Simulation summary

1. europium diselenide (EuSe2) [I4/mcm, No. 140]: GGA-PBE length of lattice vector a 6.372 Å, c lattice constant 7.697 Å; vs expt.: a = 6.396, c = 7.859 Å (tetragonal, single crystal, 273 K, single-crystal X-ray diffraction)
2. rhombohedral bismuth triiodide [R-3, No. 148]: r²SCANh length of lattice vector a 7.682 Å, c lattice constant 21.727 Å; vs expt.: a = 7.525, c = 20.703 Å (trigonal layered)
3. KV2O4(IO3)3 [Ima2]: LAK length of lattice vector a 13.875 Å, b-axis lattice constant 10.367 Å, c lattice constant 8.235 Å; vs expt.: a = 14.136, b = 10.201, c = 8.064 Å (293 K, diffraction, on the paper's own axes)
4. forsterite (magnesium orthosilicate): GGA-PBE length of lattice vector a 10.324 Å, b-axis lattice constant 6.046 Å, c lattice constant 4.800 Å; vs expt.: a = 10.198, b = 5.979, c = 4.749 Å (diffraction, on the paper's own axes)
5. layered VLiO2 [R-3m, No. 166]: r²SCAN length of lattice vector a 2.891 Å, c lattice constant 14.573 Å; vs expt.: a = 2.841, c = 14.75 Å (layered)
6. cubic CaZrO3 [Pm-3m]: revPBE length of lattice vector a 4.159 Å; vs expt.: a = 4.02 Å (diffraction)
7. monoclinic tungsten dioxide [P21/c, No. 14]: RPBE length of lattice vector a 5.649 Å, b-axis lattice constant 4.967 Å, c lattice constant 5.741 Å, lattice parameter β 120.84 deg; vs expt.: a = 4.86, c = 2.77 Å (distorted rutile, rutile-type tetragonal cell of distorted structure, on the paper's own axes)
8. LiZnPO4 [Cc]: PBE+D3 length of lattice vector a 17.312 Å, b-axis lattice constant 9.749 Å, c lattice constant 17.077 Å, lattice parameter β 111.25 deg